DFT results

We ran HSE on Ba4SnGeBi4 (Cm) (-1.2% biaxial strain in the (010) plane) and found that its computed electronic band gap is 0.00 eV. We ran HSE06+D3 on LaFCl2 (R3m) (remark: doubtful: two programs disagree under rev-vdW-DF2) and found that its computed electronic band gap is 5.97 eV. We ran WC on SnInCu (P4mm, no. 99) (at 4 GPa) and found that its computed electronic band gap is 0.00 eV. We ran r²SCAN on CuCo3LuC (P6/mmm, no. 191) (on the lattice of LaCo3CuC) and found that its computed electronic band gap is 0.00 eV. When C12H12N2O2 (P-1, no. 2) (at 3 GPa) is calculated with LDA, the computed electronic band gap is 1.13 eV. We ran HSE on Ag2KAsO4 (I222, no. 23) and found that its computed electronic band gap is 1.91 eV. When Hf5SSe9 (P3m1) is calculated with LDA, the computed electronic band gap is 0.33 eV. We ran r²SCAN on MgCu4Zr (F-43m, no. 216) and found that its computed electronic band gap is 0.00 eV. When Nb3Hf2N4 (P-3m1, no. 164) is calculated with WC, the computed electronic band gap is 0.00 eV. When GaIn5As2Sb4 (Cm, no. 8) (-0.5% biaxial strain in the (010) plane) is calculated with GGA-PBEsol, the computed electronic band gap is 0.00 eV. We ran HSE on Mg4La4N4SO3 (Cm) (+4.5% biaxial strain in the (001) plane) and found that its computed electronic band gap is 1.64 eV. When AgPt (Pm-3m, no. 221) is calculated with GW (G0W0@PBEsol), the computed electronic band gap is 0.00 eV. When SrN6 (P2_1/m, no. 11) (on the lattice of BaN6) is calculated with HSE, the computed electronic band gap is 5.26 eV. We ran HSE12 on Zr3TeS5 (P31m, no. 157) and found that its computed electronic band gap is 1.57 eV. We ran HSE on MgC2 (P4_2/mnm, no. 136) (+3% biaxial strain in the (100) plane, other dimensions held) and found that its computed electronic band gap is 4.02 eV. When AuCl3 (P21/c) (at 2 GPa) is calculated with rev-vdW-DF2, the computed electronic band gap is 1.01 eV. We ran r2SCAN+D3(BJ)-ATM on Sc3TiSn2N2 (P3m1) (+0.8% biaxial strain in the (0001) plane) and found that its computed electronic band gap is 0.00 eV. We ran GGA-PBEsol on Zn2LaGeC (Cmcm, no. 63) (+1.6% biaxial strain in the (001) plane, other dimensions held) and found that its computed electronic band gap is 0.00 eV. When unstrained ZrSeS (alloy, P-3m1) is measured, the band gap is 1.32 eV (optical absorption). We ran HSE on ZrSeS (P-4m2, no. 115) (+1% uniaxial strain along [100]) and found that its computed electronic band gap is 0.74 eV. When CdPb4Se5 (Immm, no. 71) is calculated with GGA-PBEsol, the computed electronic band gap is 0.37 eV. As measured, TaBiBa2O6 (R-3) has a band gap of 3.2 eV (film, 40 nm, optical absorption). We ran HSE on monoclinic TaBiBa2O6 (-1.5% biaxial strain in the (010) plane) and found that its computed electronic band gap is 3.53 eV. We ran HSE on NbLuO4 (I4_1/a, no. 88) (on the lattice of LuBiO4) and found that its computed electronic band gap is 5.42 eV. We ran mBJ on CaV2O6 (C2/m) (-1.2% biaxial strain in the (001) plane) and found that its computed electronic band gap is 3.67 eV. When RhPbF6 (R-3, no. 148) is calculated with LDA, the computed electronic band gap is 0.00 eV. When MnGaLi2Se4 (P2/m, no. 10) (on the lattice of Li2ScMnSe4) is calculated with PBEsol+DMFT, the computed electronic band gap is 0.00 eV. Experimentally, unstrained Cu3SbSe4 (stannite type, I-42m) has a band gap of 0.3 eV (298 K). We ran HSE on permingeatite (Cu3SbSe4) (-1.5% biaxial strain in the (110) plane) and found that its computed electronic band gap is 0.00 eV. When ZnGeIn2O5 (P3m1) is calculated with LDA (VWN), the computed electronic band gap is 0.41 eV. We ran HSE06+D3(BJ) on Sn4SeS3Te4 (Cm, no. 8) (+3.6% shear strain between [010] and [100]) and found that its computed electronic band gap is 0.00 eV. We ran HSE on Na2Au2SeS5 (C2) and found that its computed electronic band gap is 2.41 eV. When Al6Co (R-3m, no. 166) (no spin) is calculated with GGA-PBEsol, the computed electronic band gap is 0.00 eV. When InGaSSe (R3m) (+1.6% biaxial strain in the (0001) plane) is calculated with GW (G0W0@r2SCAN), the computed electronic band gap is 1.42 eV. Experiment gives unstrained PuRh3 (AuCu3 type, Pm-3m) a band gap of 0 eV (metallic, no gap). We ran HSE on PuRh3 (Pm-3m) (+1% biaxial strain in the (110) plane) and found that its computed electronic band gap is 0.00 eV.